DFT results

r2SCAN gives L10-ordered MnGa(110) surface (thickness t = 11.5 Å) a density of states within about 0.2 eV of the Fermi level of 0.498 states/eV per atom, a spin polarisation near the Fermi level of -36.45 % and a largest spin moment on one atom of 3.692 μB. PBE predicts that rhombohedral Ti3HfCN3 [R3m, #160] has a lattice constant a of 3.086 Å, a lattice constant c of 30.05 Å, a density of 7.561 g/cm³, a mean distance to the nearest neighbour of 2.160 Å and a shortest distance between two atoms of 2.136 Å. MACE-MPA-0 (machine-learned potential) gives neutral antisite zirconium on the hafnium sublattice in rhombohedral HfZr3CN3 [R3m, #160] (32-atom host supercell, chemical potentials taken from the elemental phases) a formation energy of 0.18 eV. SevenNet-l3i5 (machine-learned potential) gives hexagonal hafnium(III) nitride (HfN) [P63/mmc, #194] a formation energy of -1.76 eV/atom. In experiments on HfN (B1, Fm-3m), the formation enthalpy is -88.2 kcal/mol (298 K). HSE06@PBE gives rhombohedral Ge5Si7 [R3, #146] a calculated widest gap near the Fermi level of 0.942 eV and a calculated gap between filled and empty levels of 0.942 eV. r2SCAN+rVV10 predicts that a hafnium-for-scandium substitution in monoclinic ScZrGa2Ge2 [C2, #5] (1 of 6 replaced) has a density of states within about 0.4 eV of the Fermi level of 0.391 states/eV per atom. LDA gives Cs2CdSe2O6 [R-3m] a volume of 17.8 Å³/atom. In the lab, it shows a volume of 18.52 Å³/atom (298 K, diffraction). PET-OMat-S (machine-learned potential) gives hexagonal TaMoN2 [P-6, #174] a shear modulus (Hill average) of 126.8 GPa, a Young's modulus (Hill average) of 334.3 GPa, an elastic constant C11 of 448.2 GPa, an elastic constant C12 of 261.5 GPa, an elastic constant C13 of 189.9 GPa and an elastic constant C33 of 583.0 GPa. HSE06@PBE predicts that a freestanding sheet of monoclinic BiSbTe3 [C2/m, #12] (layer number N = 1) has an electron affinity of 4.03 eV. r2SCAN gives tetragonal ordered Sc0.5In0.5N(110) surface [P4/mmm, #123] (thickness t = 4.6 Å) a surface energy of 1.08 J/m2. PBE+D3(BJ) predicts that monoclinic NbCoTe2 [P21/c, #14] has a volume of 21.2 Å³/atom. When NbCoTe2 (P21/c) is measured, the volume is 22.37 Å³/atom (298 K, diffraction). SevenNet-0 (machine-learned potential) gives Al substituting for Sc (site 1 of 2) in Sc3In2N5 [Immm] (1 in 9) a substitution energy of 2.28 eV. CHGNet 0.3.0 (machine-learned potential) predicts that orthorhombic NbPS(001) surface [Immm, #71] (thickness t = 18.0 Å) has a surface energy of 0.97 J/m2. rev-vdW-DF2 predicts that a selenium-for-sulfur substitution (site 1 of 2) in monoclinic ZnPS3 [C2/m, #12] (1 of 18 replaced) has a lattice constant a of 5.981 Å, a lattice constant b of 10.37 Å, a lattice constant c of 6.737 Å, a mean distance from the doped site to its nearest neighbour of 2.210 Å and a change in volume per atom of 1.006 %. LAK gives Ti4TaSiGe6 [P2] a volume of 16.3 Å³/atom. PBE predicts that GeSn3Si2N8 [Pm] has a mean electron effective mass of 0.23 m_e.